Crystal	Symmetry	Theory	Average volume per atom [A^3/atom]	lab value
aluminum oxide	#36	DFT-r2SCAN	13.1	Al2O3 (R-3c): volume = 8.50 Å³/atom (diffraction)